Computed values

Task: estimate the PBEsol result for the tantalum carbide TaC2 (P6/mmm, No. 191).
Answer: atomic volume 8.9 Å³ per atom

Task: estimate the r2SCAN result for Hg6S3Se2Te (P-4m2, No. 115).
Answer: atomic volume 28.7 Å³ per atom

Q: What does HSE06 give for the tin mercury sulfide SnHgS2 (P3m1, No. 156) (remark: doubtful: it relaxed to a cell whose proportions differ from the given one's by over 8%)?
A: The atomic volume is 30.3 Å³ per atom.

Task: estimate the PET-MAD-S 1.6 (machine-learned potential) result for the francium lutetium selenide FrLuSe2 (R-3m, No. 166) ((10-10)-plane biaxial strain: -0.8%).
Answer: atomic volume 32.3 Å³ per atom

Q: What does r²SCAN-L give for TiAuGa (F-43m)?
A: The atomic volume is 18.7 Å³ per atom.

Q: What does SCAN give for K2CdSiS4 (I-42m, No. 121)?
A: The atomic volume is 23.9 Å³ per atom.

Q: What does PET-OMat-S (machine-learned potential) give for Be3Zn2Se2Te3 (R3m, No. 160)?
A: The atomic volume is 23.2 Å³ per atom.

Q: What does PBEsol give for WC-type molybdenum phosphide ((11-20)-plane biaxial strain: -3%)?
A: The atomic volume is 13.7 Å³ per atom.
When unstrained MoP (P-6m2) is measured, the volume is 14.35 Å³/atom (diffraction).

Task: estimate the MACE-MPA-0 (machine-learned potential) result for TiCuAl intermetallic (Imma, No. 74).
Answer: atomic volume 14.7 Å³ per atom

Q: What does PBEsol give for the magnesium zinc oxide Mg5ZnO6 (P-4m2, No. 115) (under 1.5 GPa pressure)?
A: The atomic volume is 14.3 Å³ per atom.

Task: estimate the PET-OMAD-S (machine-learned potential) result for In3Ga3As2Bi4 (Pmm2, No. 25).
Answer: atomic volume 31.4 Å³ per atom

Task: estimate the MACE-MPA-0+D3(BJ) (machine-learned potential) result for InSbSe3 (Cmc21, No. 36) (-3% uniaxial strain parallel to [100]).
Answer: atomic volume 26.3 Å³ per atom